First-principles data

alpha-CaF2, [110]–[001] shear strain: +2.25%
functional: SevenNet-l3i5 (machine-learned potential)
remark: without LO-TO splitting
highest phonon wavenumber at q = 0 (without LO–TO splitting): 305 cm⁻¹
experiment: unstrained CaF2 (fluorite, Fm-3m): highest zone-centre phonon = 323 cm⁻¹ (single crystal, 300 K, Raman spectroscopy)